DFT results

Within DFT-r2SCAN, a Be-for-Mg substitution (Be_Mg) (site 3 of 3) in Mg5P8 (C2/m, No. 12) (site fraction 1/20) (remark: doubtful: the result may have an error that comes from the set-up or the analysis) is found to have a ⟨dNN⟩ (dopant site, 6-fold coordination) of 2.610 Å.
Within MACE-MPA-0 (machine-learned potential), Ca6SnSiO2 (P4/mmm) is found to have a V/N of 22.4 Å^3/atom.
Within DFT-r2SCAN, a (11-20) film of LiYbPb (about 10 Å thick, with Ag for the outermost Li) is found to have a work function Φ of 3.87 eV.
A Co-for-Ni substitution (Co_Ni) (site 1 of 2) in Ni3Al2 (Fdd2, No. 43) (site fraction 1/18) was studied in DFT-PBEsol, where its N(E) within ~0.4 eV of EF equals 0.692 states/eV per atom.
Within DFT-PBEsol, Hf5RhSb2 (I4/mcm, No. 140) is found to have an enthalpy of formation of -0.59 eV/atom.
Within vdW-DF-cx, a (100) slab of NiIn3 (P4_2/mnm, No. 136) (6.8-Å-thick slab) is found to have a N(E) within ~0.2 eV of EF of 0.721 states/eV per atom.
Within DFT-PBEsol, a neutral Ti vacancy defect (Va_Ti) in TiVCrMn (F-43m, No. 216) (32-atom host supercell, chemical potentials taken from the elemental phases) is found to have a defect formation enthalpy ΔHf of 3.90 eV.
Within DFT (LDA), a (10-11) slab of ZrCr6Ge6 (P6/mmm, No. 191) (11.5-Å-thick slab) (remark: doubtful: it includes the strain energy of another functional's geometry) is found to have a γ_surf of 2.09 J m⁻².
Within DFT-HSE06, Se substituting for Cl (site 2 of 4) in AgCl (R3m) (1 in 16) (remark: doubtful: it includes the strain energy of another functional's geometry) is found to have a substitutional energy of 2.50 eV.
Sc substituting for Mn in hexagonal Mn3Ge (P63/mmc) (1 in 18) was studied in DFT (LDA) (remark: doubtful: it includes the strain energy of another functional's geometry), where its substitutional energy equals -4.85 eV.
A neutral vanadium vacancy defect (Va_V) in NbVW2 (F-43m, No. 216) (calculated in a cell of 32 atoms) was studied in DFT-r2SCAN, where its N(E) within ~0.4 eV of EF equals 0.794 states/eV per atom.
Within BEEF-vdW, a neutral Cu vacancy defect (Vac_Cu) in Ti5Cu2Al3 (P-1, No. 2) (30-atom host supercell, chemical potentials taken from the elemental phases) (remark: doubtful: it includes the strain energy of another functional's geometry) is found to have a defect formation enthalpy ΔHf of 1.86 eV.
AgSbS2 (Pnma, No. 62) was studied in DFT-HSE06, where its calculated band gap equals 1.96 eV. In the lab, AgSbS2 (miargyrite, monoclinic, Cc) shows a band gap of 1.72 eV (powder, diffuse reflectance spectroscopy).
A (100) slab of Sr2MnO3Cl (P4/nmm, No. 129) (3.9-Å-thick slab) was studied in PBEsol+DMFT, where its largest persistent d-electron local moment in the paramagnet equals 3.883 Bohr magnetons and its highest instantaneous on-site magnetic moment of the d electrons equals 3.968 Bohr magnetons.
A Sn-for-Ga substitution (Sn_Ga) (next to 4 Co and 4 Fe) in FeCo3Ga4 (P4/mmm, No. 123) (site fraction 1/16) was studied in DFT-PBEsol, where its cell length a equals 2.860 Å, its unit cell dimension c equals 11.41 Å, its ⟨dNN⟩ (dopant site, 8-fold coordination) equals 2.537 Å and its atomic volume change ΔΩ/Ω0 equals 1.754 %.
Within r²SCAN+D3(BJ)+SOC, a (100) slab of BaPtGa3 (I4mm, No. 107) (11.2-Å-thick slab) is found to have a work function Φ of 3.51 eV.
Within DFT-HSE06, a (10-11) slab of V4Cr2Mn3 (P-3m1, No. 164) (12.6-Å-thick slab) is found to have a calculated band gap of 0.00 eV.
ZrSiS4 (P2/m, No. 10) was studied in HSE06+D3(BJ) (remark: doubtful: it includes the strain energy of another functional's geometry), where its SiS2–ZrS2 mixing energy (P-3m1 endmembers as reference) equals 147.3 meV atom⁻¹.
A neutral B interstitial in Mg2NiIn8 (P4/mmm) (33-atom cell) was studied in r²SCAN+rVV10, where its N(E) within ~0.4 eV of EF equals 0.394 states/eV per atom.
Within DFT-r2SCAN, Ni substituting for Si (site 1 of 2) in BaSiO3 (R-3m) (8.33% Ni) is found to have a calculated gap between the highest occupied and lowest unoccupied levels of 1.717 eV.
Cu5Zn2Al (I4/mmm, No. 139) was studied in DFT (LDA), where its N(E) within ~0.2 eV of EF equals 0.270 states/eV per atom.
Within DFT (LDA), a neutral Li interstitial in Li2HgHF6 (C2/m) (30-atom cell) is found to have a N(E) within ~0.4 eV of EF of 0.205 states/eV per atom.
Zr2Ti3Ni2 (C2/m, No. 12) was studied in DFT-r2SCAN, where its shortest interatomic distance d_min equals 2.340 Å.
A thin film exposing the (110) face of MgPdAuZn (approx. thickness 13 Å, Cu instead of the outermost Au) was studied in DFT-PBEsol, where its N(E) within ~0.2 eV of EF equals 0.396 states/eV per atom.